Calculated properties

crystal & symmetry & system & theory & remark & result & experimental value \\
\hline
Ru$_{7}$Rh & Fmm2 & - & r²SCAN & - & λ$_{e}$-ph 0.469; electron mean free path at 300 K 7.353 nm & - \\
Cr3Si-type Nb$_{3}$Sb & - & ε$_{biax}$ = -1.2% in the (110) plane & GGA-PBEsol & - & λ$_{e}$-ph 0.296; electron mean free path at 300 K 6.259 nm & unstrained Nb3Sb (A-15, Pm-3n): electron–phonon coupling constant = 0.3 (average over Fermi surface, heat capacity) \\
Mo$_{6}$CuAl & Pm$\bar{3}$ & - & r²SCAN & - & λ$_{e}$-ph 0.727; electron mean free path at 300 K 2.946 nm & - \\
TiWNiAl & F-43m & - & r²SCAN & doubtful & λ$_{e}$-ph 1.260; electron mean free path at 300 K 1.015 nm & - \\
CoNiCuAl$_{3}$ & P3m1 & ε$_{biax}$ = -0.8% in the (11$\bar{2}$0) plane & r²SCAN & - & λ$_{e}$-ph 0.199; electron mean free path at 300 K 20.41 nm & - \\
Hf$_{2}$RuPd & Fm$\bar{3}$m & - & GGA-PBEsol & doubtful: two programs disagree under PBEsol & λ$_{e}$-ph 0.651 & - \\
Ta$_{3}$VC$_{2}$ & Pm & same cell size and shape as Ta$_{3}$NbC$_{2}$ & r²SCAN & - & λ$_{e}$-ph 0.221; electron mean free path at 300 K 10.64 nm & - \\
Rh$_{3}$Pt & Cmmm & - & r²SCAN & - & λ$_{e}$-ph 0.449; electron mean free path at 300 K 5.866 nm & - \\
Sc2Ir & I4/mmm & - & GGA-PBEsol & doubtful & λ$_{e}$-ph 0.448 & - \\
WVGe$_{2}$Si$_{2}$ & Amm2 & - & r²SCAN & - & λ$_{e}$-ph 0.209; electron mean free path at 300 K 10.76 nm & - \\
Ta2TiN3 & Amm2 & - & r²SCAN & - & λ$_{e}$-ph 0.428; electron mean free path at 300 K 3.740 nm & - \\
MoNiSi & Imma & on the lattice of MoNiGa & GGA-PBEsol & - & λ$_{e}$-ph 0.583; electron mean free path at 300 K 2.885 nm & - \\
BaMgAuGa$_{2}$ & Imm2 & - & r²SCAN & - & λ$_{e}$-ph 0.472; electron mean free path at 300 K 6.290 nm & - \\
TiW$_{3}$ & Cmcm & - & GGA-PBEsol & - & λ$_{e}$-ph 0.436; electron mean free path at 300 K 8.650 nm & - \\
TiWCu & P4/nmm & ε$_{biax}$ = +3.6% in the (110) plane & r²SCAN & - & λ$_{e}$-ph 0.337; electron mean free path at 300 K 7.779 nm & - \\
β-Sn & - & ε$_{biax}$ = -1.2% in the (100) plane & GGA-PBEsol & - & λ$_{e}$-ph 0.725; electron mean free path at 300 K 9.666 nm & unstrained Sn (I41/amd): electron–phonon coupling constant = 0.6 (by McMillan's formula, inverted McMillan formula from Tc and the Debye temperature) \\
W$_{7}$Ge & Pm$\bar{3}$ & - & r²SCAN & - & λ$_{e}$-ph 0.503; electron mean free path at 300 K 5.608 nm & - \\
NbVTa$_{2}$ & Fm$\bar{3}$m & - & r²SCAN & - & λ$_{e}$-ph 1.258; electron mean free path at 300 K 2.137 nm & - \\
La2PdSi & Amm2 & - & GGA-PBEsol & doubtful & λ$_{e}$-ph 0.849; electron mean free path at 300 K 1.827 nm & - \\
Cu2STe & P-4m2 & +0.8% biaxial strain in the (100) plane & GGA-PBEsol & - & λ$_{e}$-ph 0.528; electron mean free path at 300 K 5.970 nm & - \\
Ag & Fm-3m & - & r²SCAN & - & λ$_{e}$-ph 0.141; electron mean free path at 300 K 49.45 nm & electron–phonon coupling constant = 0.1 (point-contact (transport-like) lambda, free-electron model, point-contact spectroscopy) \\
L12 TiPt$_{3}$ & - & - & GGA-PBEsol & - & λ$_{e}$-ph 0.103; electron mean free path at 300 K 43.69 nm & - \\
TaCu & Cmcm & - & r²SCAN & - & λ$_{e}$-ph 0.863; electron mean free path at 300 K 2.808 nm & - \\
TaTiWSi6 & Fmm2 & - & r²SCAN & - & λ$_{e}$-ph 0.313; electron mean free path at 300 K 9.761 nm & - \\
GaAl$_{2}$N$_{2}$P & P3m1 & ε_[11$\bar{2}$0] = -1.5%, uniaxial & GGA-PBEsol & - & λ$_{e}$-ph 0.298; electron mean free path at 300 K 13.85 nm & - \\
Sc$_{2}$AlSi$_{2}$ & Immm & - & r²SCAN & - & λ$_{e}$-ph 0.336; electron mean free path at 300 K 8.296 nm & - \\
V$_{6}$IrCo & Pm$\bar{3}$ & - & GGA-PBEsol & - & λ$_{e}$-ph 0.361; electron mean free path at 300 K 4.281 nm & - \\
YScB4 & Pmma & 2 + 2 superlattice & r²SCAN & - & λ$_{e}$-ph 0.384; electron mean free path at 300 K 9.540 nm & - \\
Ta$_{3}$Ni & Pm$\bar{3}$n & - & r²SCAN & - & λ$_{e}$-ph 0.778; electron mean free path at 300 K 2.694 nm & - \\
TaAs & Immm & same cell size and shape as TaSi & GGA-PBEsol & - & λ$_{e}$-ph 0.900; electron mean free path at 300 K 3.076 nm & - \\
VAl & P2$_{1}$/m & - & GGA-PBEsol & - & λ$_{e}$-ph 0.488; electron mean free path at 300 K 5.392 nm & - \\
AgTe$_{2}$S & Cm & - & r²SCAN & doubtful & λ$_{e}$-ph 1.732 & - \\